Computed values

FePt4PdP (P4/mmm), neutral Pd vacancy, 28-atom cell by r2SCAN (remark: not the ground state) → mean outward shift of the defect site's first shell of neighbours -0.060 Å, largest shift of a host atom 0.067 Å
orthorhombic Ni₅Ga₆ (001) (Immm, orthorhombic), film thickness 17.8 Å by r2SCAN → mean distance to the nearest neighbour 2.432 Å, distance between the film's outermost nuclei 16.09 Å, shortest distance between two atoms 2.374 Å
triclinic FeTi₂O₅ (iron dititanate) (P1̄, triclinic), neutral Ti vacancy defect (Vac_Ti), 32-atom host supercell by MS0 → calculated widest gap near the Fermi level 1.584 eV, calculated gap between filled and empty levels 1.584 eV
rhombohedral SrPtAl₂ (R3̄m, rhombohedral) by PET-OMat-S (machine-learned potential) → volume 23.3 Å³ per atom
trigonal Mg₂SiO₄ (magnesium orthosilicate) (P3̄m1, trigonal) by PBEsol0 → volume 10.2 Å³ per atom; vs experiment: Mg2SiO4 (Pnma): volume 10.36 Å³/atom (295 K, diffraction)
4H-zinc sulfide, substitutional As impurity at the Zn site (As_Zn) (site 2 of 2), substitution level 1/16 by r2SCAN → substitution energy 4.30 eV
Ta₃W, (110) surface slab, about 9 Å thick, with rhenium in place of the outermost tungsten by TASK → work function 4.45 eV
rhombohedral In₃Se₄ (R3̄m, rhombohedral), substitutional Fe impurity at the In site (Fe_In) (3-fold site), substitution level 1/12 by r2SCAN+D3(BJ) (remark: doubtful: the run may have ended in a false, metastable or unconverged electronic or spin state) → density of states within about 0.4 eV of the Fermi level 0.212 states/eV per atom, spin polarisation near the Fermi level -41.97 %, net spin moment of the cell 4.01 μB
rhombohedral InAl₂N₃ (R3, rhombohedral), neutral N vacancy defect (Vac_N) (site 4 of 4), 24-atom host supercell by LDA (remark: doubtful) → net spin moment of the cell 0.000 μB, largest spin moment on one atom 0.000 μB
orthorhombic WMoSeTe₃ (Pmm2, orthorhombic), neutral Te-on-W antisite defect (Te_W) (next to 6 Te), 24-atom supercell, referenced to the pure elements by HSE06 (remark: doubtful: it includes the strain energy of another functional's geometry) → formation energy 3.37 eV
tetragonal Mg₂Hg₄MnZnTe₈ (I4̄2m, tetragonal) by LDA → magnetic moment 0.31 μB per atom
monoclinic Ba₂Bi₂S₅ (100) (C2/m, monoclinic), film thickness 11.8 Å by HSE06 → ionization energy 4.05 eV
Sc4BiS2 (P21/m), neutral Bi-on-Sc antisite (4-fold site), 28-atom cell, from the pure elements by r2SCAN+SOC (remark: doubtful: it includes the strain energy of another functional's geometry) → formation energy 3.44 eV
orthorhombic ZrPtGa₂ (001) (Pnma, orthorhombic), film thickness 14.8 Å by PBEsol → work function 4.00 eV
orthorhombic Ti₃GeC (Cmcm, orthorhombic) by LDA (remark: doubtful: it includes the strain energy of another functional's geometry) → formation energy -0.85 eV per atom
rhombohedral SiGe (R3m, rhombohedral), neutral Si vacancy defect (Vac_Si) (site 5 of 8), 48-atom host supercell by r2SCAN → mean outward shift of the defect site's first shell of neighbours -0.224 Å, largest shift of a host atom 0.264 Å